Calculated properties

GGA-PBEsol predicts that Mg4Ga2N (I41/amd) has a bulk elastic modulus of 70 GPa.

r²SCAN predicts that Fe3Pt2 (No. 139) has a total magnetic moment per atom of 2.0 μB/atom.

evGW@r2SCAN predicts that Sb_As (4-fold site) in AlB4P3As2 (No. 160) (sublattice concentration 1/14) has a computed widest band gap in the vicinity of the Fermi level of 1.049 eV and a computed E_LUMO − E_HOMO of 1.049 eV.

PBEsol+DMFT gives NiPtO3 (R-3) (remark: not the ground state) a largest paramagnetic-state d-shell local moment at long times of 1.859 μB and an instantaneous d-shell moment (maximum over sites) of 1.906 μB.

rVV10 gives neutral Bi_Te (next to 3 Bi) in BiInTe3 (No. 2) (30-atom supercell, elemental reference states) (remark: doubtful) a defect formation enthalpy ΔHf of 0.7 eV.

r²SCAN predicts that La3Ag2NiGa2Sn (No. 38) has a ΔHf of -0.5 eV/atom.

BEEF-vdW predicts that CdSn5Te2S4 (No. 12) (remark: doubtful: it includes the strain energy of another functional's geometry) has a CdSn5Te6–CdSn5S6 mixing energy (C2/m endmembers as reference) of 36.64 meV/atom.

r²SCAN predicts that a (100) film of LaPdAuGe2 (about 9 Å thick (on the ordered crystal's own axes), with Ag for the outermost Au) has a vacuum work function of 4.1 eV.

OFR2 gives ScPd2Pb (Fm-3m) a ΔHf of -0.7 eV/atom.

GGA-PBEsol gives ScSbO4 (P21/c) a transverse wave speed cT in a polycrystalline solid of 4.202 km/s and a θD from elastic constants of 611.6 K.

HISS predicts that a film, in (001) orientation, of Sc2TaNbGe2 (approximately 15 Å thick, with Ti on the outermost Sc sites) has a computed band-gap energy of 0.0 eV.

vdW-DF2 gives the (001) surface of MoNiP (Pnma) (10.4 Å film) an average DOS within approximately ±0.2 eV of the Fermi level of 0.705 states/eV per atom.

LDA (VWN) predicts that Cr5Al (Cmmm) (remark: doubtful: the moment doesn't fit the electron count, so bands are partly filled on this k-mesh) has a maximum local spin moment of 1.817 μB.

GGA-PBEsol predicts that Cr_Si in chalcopyrite MgSiAs2 (No. 122) (sublattice concentration 1/16) has a net spin magnetization integrated over the cell of 2 μB and a maximum local spin moment of 2.046 μB.

r²SCAN predicts that Pt substituting for Co (12-fold site) in Co2Al5 (P63/mmc) (1 in 8) has an average DOS within approximately ±0.4 eV of the Fermi level of 0.253 states/eV per atom.

BLYP+D3(BJ) predicts that neutral V_Te in Zn3S2Te (No. 160) (24-atom supercell, elemental reference states) has a defect formation enthalpy ΔHf of 2.1 eV.

HSE predicts that neutral V_Rh in Y2Rh3Si (No. 194) (calculated in a cell of 36 atoms) has an average DOS within approximately ±0.4 eV of the Fermi level of 0.417 states/eV per atom.

SevenNet-l3i5 (machine-learned potential) predicts that Ba3LaO4 (No. 139) has a cell volume per atom of 21 Å3/atom.

r²SCAN predicts that Nb_Ta in TaRuPd2 (No. 123) (sublattice concentration 1/8) has an a of 3.828 Å, a c of 4.067 Å, an average distance from the dopant site to its 12 nearest neighbors of 2.768 Å and a ΔV/V (per-atom volumes) of 0.038 %.

WC gives Cd2Nb2O7 (No. 12) a cell volume per atom of 15 Å3/atom. In the lab, Cd2Nb2O7 (Fd-3m) shows a volume of 12.67 Å³/atom (diffraction).

HSE12s gives N_Ni (site 1 of 2) in SrNi4O8 (No. 166) (dopant: N, 6.25%) (remark: doubtful: the cells may differ in a second way, such as a distortion that only some of them made, so their differences needn't come from the stated change) a maximum local spin moment of 1.072 μB.

HSE predicts that Zn2Lu2AlGaSe2Te6 (No. 1) has a computed band-gap energy of 1.6 eV.

HSE06+D3 gives an ultrathin sheet of Y2GeCl2 (No. 166) (3-layer) a valence band maximum below the vacuum level of 4.5 eV.

rVV10 predicts that ZrSnS3Se (No. 8) has an average DOS within approximately ±0.4 eV of the Fermi level of 0.189 states/eV per atom, a GH of 17.34 GPa, a Young's modulus (Voigt–Reuss–Hill average) of 44.32 GPa and a ν (Hill average) of 0.278.

HSE gives a (100)-oriented surface of AuCu5 (No. 65) (film thickness 5.5 Å) a vacuum work function of 4.5 eV.

MACE-MPA-0 (machine-learned potential) predicts that BaSrCu2O4 (P-1) has a ΔHf of -1.8 eV/atom.

HSE12s gives a (100)-oriented surface of YAl3O6 (No. 15) (film thickness 9.6 Å) a valence band maximum below the vacuum level of 6.2 eV.

HSEsol gives neutral V_Ni in ScNi4As2 (No. 136) (calculated in a cell of 28 atoms) an average DOS within approximately ±0.4 eV of the Fermi level of 0.493 states/eV per atom.

HSE gives a (110)-oriented surface of Rh2NiAl3 (No. 123) (film thickness 8.4 Å) (remark: doubtful: it includes the strain energy of another functional's geometry) a surface energy σ of 1.9 J m-2.

mBEEF predicts that Er_Mo in layered hexagonal MgMoN2 (sublattice concentration 1/8) (remark: doubtful) has a net spin magnetization integrated over the cell of 3.599 μB and a maximum local spin moment of 2.706 μB.

mBEEF predicts that a (100)-oriented surface of In2GaPSb2 (No. 119) (film thickness 8.7 Å) (remark: doubtful: it includes the strain energy of another functional's geometry) has a surface energy σ of 0.5 J m-2.

GGA-PBEsol gives a (11-20)-oriented surface of CsLuTe2 (No. 166) (film thickness 4.4 Å) an electron affinity (EA) of 2.7 eV.